{"compound": "1T-Nb₂CS₂", "system": "under 1.5 GPa pressure", "expt.": "Nb2CS2 (P-3m1) at ambient pressure: volume = 15.82 Å³/atom (diffraction)", "method": "BEEF-vdW", "mean atomic volume [A^3/atom]": 16}